DFT results

| formula | space group | case | functional | remark | electron affinity χ [eV] | experiment |
|---|---|---|---|---|---|---|
| Ga2TeSe | R3m | sheet, 3 layers | DFT-r2SCAN | doubtful | 3.73 | - |
| Al2SeS(100) slab | #31 | film thickness 7.5 Å | DFT-PBE | - | 4.41 | - |
| HfGeO4 | Cmmm | (100) surface, 9.7 Å film | PBE0@PBE | - | 6.00 | - |
| ScInGa2O6(10-10) slab | #164 | film thickness 5.7 Å | DFT-PBE | - | 4.57 | - |
| wurtzite GaAs | P63mc | (10-10) surface, 6.9 Å film | DFT-PBEsol | - | 3.94 | GaAs (cubic, F-43m): electron affinity = 4.07 eV |
| Mg5S3Se2(11-20) slab | #160 | film thickness 8.2 Å | DFT-HSE06 | - | 3.00 | - |
| theta-aluminum(III) oxide(100) slab | - | film thickness 11.6 Å | DFT-PBE | - | 2.61 | Al2O3 (phase not stated): electron affinity = 1.92 eV |
| tin(IV) oxide (SnO2) | #154 | (0001) face, film thickness 8.3 Å | DFT-PBEsol | - | 5.63 | SnO2 (P42/mnm): electron affinity = 5 eV |
| TlInSe2 | I4/mcm | (101) surface, 7.6 Å film | DFT-HSE06 | - | 3.36 | - |
| CdZnP2S6 | #5 | sheet, 2L | PBE+D3(BJ) | - | 4.05 | - |
| AuAsTe2(11-20) slab | #156 | film thickness 4.7 Å | DFT-PBE | - | 4.32 | - |
| 2H-molybdenum(IV) telluride | #194 | sheet, 3L | rev-vdW-DF2 | - | 4.16 | MoTe2 (P63/mmc): electron affinity = 4.14 eV (film, 5.6 nm, UPS valence edge combined with the Tauc gap) |